DFT results

Task: estimate the LDA result for Sc2YN3 (P-3m1) (remark: doubtful).
Answer: polycrystalline shear modulus in the Voigt-Reuss-Hill approximation 150.9 GPa, aggregate Young's modulus Y (VRH) 364.3 GPa, C11 402.9 GPa, C12 107.1 GPa, C13 107.2 GPa and C33 417.7 GPa

Task: estimate the PBE result for AuAl (Pm-3m).
Answer: heat of formation -0.26 eV/atom
Measurements on AuAl (β) find a formation enthalpy of -77.4 kJ/mol.

Q: What does MACE-MPA-0 (machine-learned potential) give for Al3PAs2 (P3m1) (-1% uniaxial strain along [11-20])?
A: The E_strain is 0.721 meV/atom and the uniaxial stress (tension positive) is -1.029 GPa.

Task: estimate the PET-MAD-S 1.6 (machine-learned potential) result for NbZrPb2O6 (Fm-3m).
Answer: volume 13.8 Å^3/atom

Q: What does LDA give for Al3NPAs (P3m1)?
A: The lowest Γ-point phonon frequency excluding acoustic modes (imaginary reported as negative) is 78.17 cm⁻¹.

Q: What does PBE give for C15 Co2Ta (Fd-3m)?
A: The volume is 12.7 Å^3/atom.
As measured, it has a volume of 12.59 Å³/atom (diffraction).

Task: estimate the PBE result for FeReB8 (C2/m).
Answer: volumetric mass density 6.863 g/cm3, mean nearest-neighbour (NN) spacing 1.792 Å, cell parameter a 7.313 Å, lattice parameter b 3.029 Å, lattice parameter c 7.249 Å and conventional unit cell angle β 98.01 deg

Task: estimate the PBE result for Al4Ir3 (C2/m).
Answer: volume 17.4 Å^3/atom

Q: What does PBE give for VCuNaO4 (Cmcm) (remark: doubtful)?
A: The volume is 12.4 Å^3/atom.

Q: What does PET-MAD-S 1.6 (machine-learned potential) give for a 2D form of ordered W0.5Mo0.5Se2 (remark: without LO-TO splitting)?
A: The highest-frequency Γ mode without LO–TO splitting is 339 cm⁻¹.

Task: estimate the revPBE result for PdTe2 (P-3m1) (at 2 GPa).
Answer: near-Fermi-level density of states (DOS, window half-width ≈ 0.2 eV) 0.486 states/eV per atom and average electron speed at the Fermi level 6.680 10⁵ m/s

Task: estimate the PET-MAD-S 1.6 (machine-learned potential) result for ordered Sn0.5Ge0.25Si0.25 (P3m1).
Answer: heat of formation 0.10 eV/atom

Task: estimate the PBEsol result for a sheet of SnSSe.
Answer: heat of formation -0.38 eV/atom

Task: estimate the PBE result for cubic lead titanate (Pm-3m).
Answer: bulk modulus 174 GPa
When PbTiO3 (tetragonal perovskite, P4mm) is measured, the bulk modulus is 85.7 GPa (X-ray diffraction).

Task: estimate the PBEsol result for Pd2CaP2 (I4/mmm) (+2% biaxial strain in the (001) plane).
Answer: lowest Γ-point phonon frequency excluding acoustic modes (imaginary reported as negative) 90.85 cm⁻¹

Task: estimate the r²SCAN result for In4Ag6AuNi (Cm) (+2% biaxial strain in the (010) plane).
Answer: volume 18.6 Å^3/atom